Experimentally, unstrained NaNO2 (Imm2) has a volume of 13.92 Å³/atom (diffraction).
Task: estimate the CHGNet 0.3.0 (machine-learned potential) result for ferroelectric NaNO2 (uniaxial strain ∥ [010]: +1.6%).
Answer: average volume per atom 14 Å^3/atom

Task: estimate the MACE-MPA-0 (machine-learned potential) result for rhombohedral TiMo2Si2C5 [R3m, No. 160].
Answer: average volume per atom 12 Å^3/atom

In the lab, Si (Fd-3m) shows a volume of 20.02 Å³/atom (298 K, diffraction).
Q: What does TPSS give for c-Si?
A: The average volume per atom is 20 Å^3/atom.

Q: What does PBE give for monoclinic cobalt nickel antimonide (CoNiSb6) [C2/m, No. 12]?
A: The average volume per atom is 24 Å^3/atom.

In experiments on LaB6 (Pm-3m), the volume is 10.26 Å³/atom (diffraction).
Q: What does r2SCAN give for cubic lanthanum boride (LaB6) [Pm-3m, No. 221]?
A: The average volume per atom is 10 Å^3/atom.

Task: estimate the PET-MAD-S 1.6 (machine-learned potential) result for rhombohedral ZnGeTi2O6 [R3, No. 146] (biaxially strained by -2% in the (0001) plane).
Answer: average volume per atom 11 Å^3/atom

Task: estimate the PBEsol result for CoCu7In4 [P-3m1].
Answer: average volume per atom 14 Å^3/atom

In the lab, BaTiO3 (Pm-3m) shows a volume of 12.87 Å³/atom (diffraction).
Task: estimate the MACE-MPA-0 (machine-learned potential) result for cubic perovskite BaTiO3.
Answer: average volume per atom 13 Å^3/atom

Task: estimate the PET-OMat-S+D3(BJ) (machine-learned potential) result for trigonal Ga8TeSe7 [P3m1, No. 156] (uniaxial strain ∥ [11-20]: +1.5%).
Answer: average volume per atom 25 Å^3/atom

Task: estimate the r2SCAN result for trigonal platinum aluminum germanide (Pt9Al2Ge) [P-3m1, No. 164].
Answer: average volume per atom 15 Å^3/atom

Task: estimate the PBEsol result for orthorhombic hafnium zirconium titanium oxide (Hf2ZrTiO8) [C222, No. 21] (biaxially strained by +3% in the (001) plane).
Answer: average volume per atom 14 Å^3/atom

In the lab, unstrained CsPbCl3 (Pm-3m) shows a volume of 35.22 Å³/atom (diffraction).
Q: What does SevenNet-0 (machine-learned potential) give for cubic CsPbCl3 [Pm-3m] (-1.6% biaxial strain in the (001) plane)?
A: The average volume per atom is 37 Å^3/atom.

Experiment gives unstrained AlN (P63mc) a volume of 10.43 Å³/atom (diffraction).
Q: What does MACE-MPA-0 (machine-learned potential) give for w-AlN (biaxially strained by -1% in the (0001) plane)?
A: The average volume per atom is 11 Å^3/atom.

Task: estimate the PBE+D3(BJ) result for WMoS4 [C2/m] (at 1.5 GPa).
Answer: average volume per atom 17 Å^3/atom

Task: estimate the PBE result for orthorhombic nickel aluminum arsenide (Ni2AlAs) [Pmn21, No. 31].
Answer: average volume per atom 14 Å^3/atom

Measurements on As2O3 (Fd-3m) find a volume of 16.98 Å³/atom (diffraction).
Task: estimate the r2SCAN+D3(BJ) result for arsenolite (As2O3) [Fd-3m, No. 227].
Answer: average volume per atom 16 Å^3/atom